Within LDA, a neutral missing zirconium atom (v_{Zr}) (site 1 of 3) in HfZr3N4 in No. 12 (32 atoms per supercell) is found to have a DOS near EF (about ±0.4 eV) of 0.248 states/eV per atom.
WMoTe4 in No. 31 was studied in r2SCAN, where its DOS near EF (about ±0.4 eV) equals 0.284 states/eV per atom.
Within PBE, Al substituting for Ge in Ti2GeSi3 in C2221 (1 in 4) is found to have a DOS near EF (about ±0.4 eV) of 0.395 states/eV per atom.
cubic CoZrF6 was studied in PBEsol, where its DOS near EF (about ±0.4 eV) equals 0.510 states/eV per atom, its spin polarization ratio near the Fermi energy equals -100 % and its maximum site-projected spin moment equals 2.562 μ_B.
A tungsten-on-molybdenum substitution (W_{Mo}) in HfMoN2 in No. 187 (1-in-9 replacement) was studied in PBEsol, where its DOS near EF (about ±0.4 eV) equals 0.520 states/eV per atom.
Within PBE, Zr10CuAuSn6 in No. 162 is found to have a DOS near EF (about ±0.4 eV) of 0.783 states/eV per atom, a maximum phonon frequency at Γ (simulation cell) of 235.1 cm-1 and a Zr5CuSn3–Zr5AuSn3 mixing energy (P63/mcm endmembers as reference) of -0.570 meV/atom.
Within r2SCAN, a neutral missing phosphorus atom (v_{P}) in Mg4PbP2As2 in No. 123 (36 atoms per supercell) (remark: doubtful: the cells may differ in a second way, such as a distortion that only some of them made, so their differences needn't come from the stated change) is found to have a DOS near EF (about ±0.4 eV) of 0.232 states/eV per atom.
Within r2SCAN, neutral interstitial aluminum (Al_{i}) in RuCuAl4 in No. 123 (24 atoms per supercell) is found to have a DOS near EF (about ±0.4 eV) of 0.357 states/eV per atom.
Within AM05, a gallium-on-cadmium substitution (Ga_{Cd}) in Li2AuCd in No. 225 (1-in-8 replacement) is found to have a DOS near EF (about ±0.4 eV) of 0.292 states/eV per atom.
Within PBE, Cu3CdAl8 in No. 65 is found to have a DOS near EF (about ±0.4 eV) of 0.272 states/eV per atom.
Within PBEsol, a zinc-on-silicon substitution (Zn_{Si}) in B20 MnSi (Zn doping level: 6.25%) is found to have a DOS near EF (about ±0.4 eV) of 0.772 states/eV per atom, a spin polarization ratio near the Fermi energy of -18.34 %, a total magnetic moment per cell of 16.27 μ_B and a maximum site-projected spin moment of 1.368 μ_B.
HfZr2C3 in No. 71 was studied in PBEsol, where its DOS near EF (about ±0.4 eV) equals 0.159 states/eV per atom, its orientationally averaged unscreened plasma frequency equals 3.264 eV, its orientationally averaged ρλ figure of merit equals 30.66 10⁻¹⁶ Ω m² and its ZrC–HfC mixing energy (Fm-3m endmembers as reference) equals 3.215 meV/atom.
A boron-on-carbon substitution (B_{C}) in ζ-Fe2N-type W2C (1-in-8 replacement) was studied in PBEsol, where its DOS near EF (about ±0.4 eV) equals 0.457 states/eV per atom.
Within PBEsol, Ba2BiSb2 in C2/m is found to have a DOS near EF (about ±0.4 eV) of 0.407 states/eV per atom.
Within PBEsol, a neutral missing germanium atom (v_{Ge}) (site 1 of 2) in Ti8Si5Ge3 in No. 10 (32 atoms per supercell) is found to have a DOS near EF (about ±0.4 eV) of 0.646 states/eV per atom.
Within GFN1-xTB (tight binding), Ge is found to have a DOS near EF (about ±0.4 eV) of 0.060 states/eV per atom, a GH of 33.71 GPa, a Hill-averaged Young's modulus of 87.05 GPa, a C11 of 104.9 GPa, a C12 of 51.78 GPa and a C44 of 39.53 GPa. In the lab, it shows a shear modulus of 54.6 GPa, a Young's modulus of 132 GPa, a C11 of 128.5 GPa, a C12 of 48.26 GPa and a C44 of 68.16 GPa.
AuCuIn2 in No. 164 was studied in revPBE+D3(BJ), where its DOS near EF (about ±0.4 eV) equals 0.409 states/eV per atom.
Within rev-vdW-DF2, As substituting for Te (next to 3 Nb) in NbHfTe4 in P-6m2 (25% As) is found to have a DOS near EF (about ±0.4 eV) of 0.620 states/eV per atom.
The neutral vacancy (Va_{V}) in V in No. 229 (32 atoms per supercell) was studied in PBE, where its DOS near EF (about ±0.4 eV) equals 1.534 states/eV per atom.
Within r2SCAN, Pd3Ni3Ge2Si in No. 6 is found to have a DOS near EF (about ±0.4 eV) of 0.258 states/eV per atom.
ZrN in No. 194 was studied in LDA, where its DOS near EF (about ±0.4 eV) equals 0.258 states/eV per atom.
HfZr4CN4 in C2/m was studied in LDA, where its DOS near EF (about ±0.4 eV) equals 0.281 states/eV per atom.
Within PBEsol, Zr substituting for Ti in TiSi in Cmmm (1 in 16) is found to have a DOS near EF (about ±0.4 eV) of 0.595 states/eV per atom.
A neutral missing silicon atom (v_{Si}) (3-fold site) in Si2CGe in No. 186 (32 atoms per supercell) was studied in PBE+D3(BJ) (remark: doubtful), where its DOS near EF (about ±0.4 eV) equals 0.183 states/eV per atom.
Within r2SCAN, neutral nitrogen at an interstitial site (N_{i}) in CrB-type NiB (24 atoms per supercell) is found to have a DOS near EF (about ±0.4 eV) of 0.330 states/eV per atom.
Pt substituting for Ru in RuAu4 in R-3m (under +1.5% of biaxial strain in the (0001) plane ({111} on the underlying cubic axes), 25% Pt) was studied in r2SCAN, where its DOS near EF (about ±0.4 eV) equals 0.525 states/eV per atom, its spin polarization ratio near the Fermi energy equals -23.42 %, its total magnetic moment per cell equals 5.666 μ_B and its maximum site-projected spin moment equals 1.699 μ_B.
Within SCAN, CsAgF3 perovskite in I4/mcm is found to have a DOS near EF (about ±0.4 eV) of 0.240 states/eV per atom.
Within PBEsol, Mo4W2C3Si3 in No. 150 is found to have a DOS near EF (about ±0.4 eV) of 0.450 states/eV per atom and a Mo2CSi–W2CSi mixing energy (P-6m2 endmembers as reference) of -3.365 meV/atom.
A neutral missing copper atom (v_{Cu}) in L11 NiCu (32 atoms per supercell) was studied in PBEsol (remark: doubtful), where its DOS near EF (about ±0.4 eV) equals 0.997 states/eV per atom.
A tantalum-on-hafnium substitution (Ta_{Hf}) (site 1 of 2) in Hf3W3C5 in No. 8 (Ta doping level: 16.7%) was studied in r2SCAN, where its DOS near EF (about ±0.4 eV) equals 0.345 states/eV per atom.
Within r2SCAN, a silicon-on-nitrogen substitution (Si_{N}) (next to 4 In and 2 Y) in YIn3N4 in No. 221 (1-in-16 replacement) is found to have a DOS near EF (about ±0.4 eV) of 0.165 states/eV per atom.
A neutral O interstitial in beta-tin Si in I41/amd (32-atom cell) was studied in GFN1-xTB (tight binding) (remark: doubtful: the k-mesh, or the interpolation on it, may be too coarse), where its DOS near EF (about ±0.4 eV) equals 0.508 states/eV per atom.